## MgNb2O9PbSr2 (P-3m1), at 5 GPa
DFT-PBEsol results
calculated E_g^dir: 3.067 eV

## BaSrHf2O6 (R3m), on the lattice of BaSrTi2O6
GW (G0W0 from PBEsol) results
calculated E_g^dir: 5.507 eV

## MgO2Pb (P4mm)
HSE06@PBE results
calculated E_g^dir: 2.665 eV

## MoS3Se3W2 (Cm), +1.5% biaxial strain in the (001) plane
optB86b-vdW results
calculated E_g^dir: 1.338 eV

## Li2NbO6Ta (R3)
DFT (r2SCAN) results
calculated E_g^dir: 3.971 eV

## BP (P63/mmc)
r²SCAN+rVV10 results
remark: doubtful: the gap is so narrow that the bands may be crossed or inverted
calculated E_g^dir: 0.272 eV
experimental value: BP (F-43m): smallest direct gap 4.25 eV (film, photo- and electroreflectance)

## cubic BaZrO3 (Pm-3m), -2.4% uniaxial strain along [110]
HSE06@PBE results
calculated E_g^dir: 5.084 eV
experimental value: unstrained BaZrO3 (cubic perovskite, Pm-3m): smallest direct gap 4.89 eV (UV-visible transmittance)

## BaFe2O6Ti (R3), +1% uniaxial strain along [0001]
SCAN results
calculated E_g^dir: 1.460 eV

## cubic BiLi3
GW (G0W0 from LDA) results
calculated E_g^dir: 1.666 eV

## CdMg3STe3 (Pmm2)
HSE03 results
calculated E_g^dir: 2.059 eV

## GeSiN2O (Cm), -1.5% uniaxial strain along [010]
HSE06@PBE results
calculated E_g^dir: 5.011 eV

## InS (R3m)
PBE+D3(BJ) results
calculated E_g^dir: 0.751 eV
experimental value: InS (orthorhombic, Pnnm): smallest direct gap 2.58 eV (single crystal, 10 K, optical absorption)

## In2Se4Zn (Aem2), +2.4% biaxial strain in the (001) plane, other dimensions held
DFT-PBEsol results
calculated E_g^dir: 0.808 eV
experimental value: unstrained In2Se4Zn (phase not stated): smallest direct gap 2.0 eV

## Al2PSb (R3m), at 4 GPa
DFT-PBEsol results
calculated E_g^dir: 0.490 eV

## GaS, sheet, +1.5% uniaxial strain in its plane, at right angles to a shortest lattice vector, other dimensions held
HSE06@PBE results
calculated E_g^dir: 3.655 eV

## Li2Cu2NCl (Immm), +1.5% biaxial strain in the (010) plane, other dimensions held
DFT-PBE results
calculated E_g^dir: 1.813 eV

## SnSi5 (Imm2)
optB86b-vdW results
calculated E_g^dir: 0.566 eV

## rutile HfO2
GW (G0W0 from LDA) results
calculated E_g^dir: 5.883 eV
experimental value: HfO2 (phase not stated): smallest direct gap 5.9 eV

## Hf3S5Se3Zr (Pm), +1.5% uniaxial strain along [100]
GLLB-SC results
calculated E_g^dir: 1.271 eV

## antifluorite Li2Te (Fm-3m), at 2 GPa
DFT-PBEsol results
calculated E_g^dir: 3.376 eV

## Mg2ZnO3 (I4/mmm), +1.6% uniaxial strain along [100], other dimensions held
PBE0@PBE results
calculated E_g^dir: 5.580 eV

## Al5As2P3 (R3m)
DFT (LDA) results
calculated E_g^dir: 2.017 eV

## Hf3S8Zr (Pmm2)
HSE06@PBE results
calculated E_g^dir: 1.824 eV

## tetragonal SiS2 (I-42d), +0.75% biaxial strain in the (001) plane
DFT (r2SCAN) results
calculated E_g^dir: 3.744 eV